First-principles data

Crystal & Symmetry & System & Method & Remark & Result & lab value \\
\hline
monoclinic Li$_3$Ni$_{11}$As$_7$ & Pm & - & DFT (PBE) & - & largest spin moment on one atom 0.000 μB & - \\
monoclinic Ag$_3$Fe$_2$VO$_6$ & C2/m & - & DFT (r2SCAN) & - & largest spin moment on one atom 4.090 μB & - \\
monoclinic La$_2$FeCoO$_6$ & P2$_1$/c & - & DFT (r2SCAN) & - & largest spin moment on one atom 3.930 μB & - \\
orthorhombic CuFeSeTe & Pmm2 & - & DFT (r2SCAN) & - & largest spin moment on one atom 3.227 μB & - \\
cubic Sr$_2$GdSbO$_6$ & Fm$\bar{3}$m & - & PBE+U & - & largest spin moment on one atom 6.830 μB & - \\
cubic Sr$_3$Fe$_4$Al$_4$ & I$\bar{4}$3m & - & DFT (PBE) & - & largest spin moment on one atom 1.890 μB & - \\
tetragonal Ru$_2$CeSi$_2$ & I4/mmm & -3% uniaxial deformation along [100] & DFT (PBE) & - & largest spin moment on one atom 0.305 μB & - \\
cubic V$_3$Ni$_2$Si & Fd$\bar{3}$m & - & DFT (PBE) & - & largest spin moment on one atom 0.000 μB & - \\
monoclinic H$_4$FeO$_2$Cl$_2$ & C2/m & - & DFT (PBE) & - & largest spin moment on one atom 3.315 μB & - \\
TiNbCo4 & F-43m & - & DFT (PBEsol) & doubtful & largest spin moment on one atom 0.115 μB & - \\
Y2Mn2O7 & Fd-3m & spins alternating (001) planes & PBE+U & - & largest spin moment on one atom 3.041 μB & - \\
tetragonal Gd$_2$Os$_3$Ga$_8$Al$_2$ & P4/mbm & - & PBE+U & - & largest spin moment on one atom 6.900 μB & - \\
monoclinic Zn$_2$VSeO$_7$ & P2$_1$ & - & PBE+U & - & largest spin moment on one atom 0.250 μB & - \\
monoclinic Ca$_2$FeSbO$_6$ & P2$_1$/m & - & r2SCAN+rVV10 & not the ground state & largest spin moment on one atom 4.131 μB & - \\
MgV2O4 & I41/amd & +1% biaxial strain in the (001) plane & DFT (r2SCAN) & doubtful: differences from other cells or methods may come from unequal k-meshes, smearings or other settings & largest spin moment on one atom 1.435 μB & unstrained MgV2O4 (I41/amd): ordered moment 0.7 μB (for V, neutron diffraction) \\
Cu5FeF8 & R-3m & - & DFT (r2SCAN) & - & largest spin moment on one atom 4.180 μB & - \\
orthorhombic Ca$_3$Ni$_4$Bi$_8$ & Pbam & - & DFT (PBE) & - & largest spin moment on one atom 0.000 μB & - \\
tetragonal HfVSe$_4$ & P4/mmm & - & PBE+rVV10L & - & largest spin moment on one atom 1.918 μB & - \\
orthorhombic HfTiV$_2$O$_8$ & Imm2 & - & hybrid DFT (HSE06) & - & largest spin moment on one atom 0.789 μB & - \\
orthorhombic TiCoAs & Pnma & - & DFT (PBE) & - & largest spin moment on one atom 0.000 μB & - \\
cubic perovskite KNiF3 & Pm-3m & -0.75% biaxial strain in the (001) plane & DFT (PBE) & not the ground state & largest spin moment on one atom 1.679 μB; energy relative to the unstrained cell 0.780 meV/atom; mean in-plane stress, positive in tension -1.197 GPa & unstrained KNiF3 (perovskite, Pm-3m): ordered moment 1.9 μB (for Ni, neutron diffraction) \\
hexagonal Co$_3$Zn$_2$O$_8$ & P6$_3$mc & +1% biaxial strain in (0001), no Poisson relaxation & DFT (r2SCAN) & - & largest spin moment on one atom 0.692 μB; energy relative to the unstrained cell 2.677 meV/atom; mean in-plane stress, positive in tension 4.585 GPa & - \\
Sr2FeO3F & P4/nmm & - & PBE+U & - & largest spin moment on one atom 4.160 μB & - \\
monoclinic V$_2$NiO$_3$F$_3$ & Pc & - & PBE+U & - & largest spin moment on one atom 1.930 μB & - \\